In the lab, FeF2 (P42/mnm) shows an ordered moment of 3.93 μB (rutile, single crystal, for Fe, high-energy nonresonant magnetic x-ray diffraction). DFT-PBEsol gives rutile FeF2 [P42/mnm] a largest single-site spin moment (m_max) of 3.487 Bohr magnetons. DFT-PBE predicts that Co6V6B [Fd-3m] has a largest single-site spin moment (m_max) of 0.000 Bohr magnetons. PBE+U gives V2MnCrO8 [C2/m] a largest single-site spin moment (m_max) of 3.860 Bohr magnetons. DFT-PBEsol predicts that VTaTi2Se8 [Cmm2] (remark: doubtful) has a largest single-site spin moment (m_max) of 1.182 Bohr magnetons.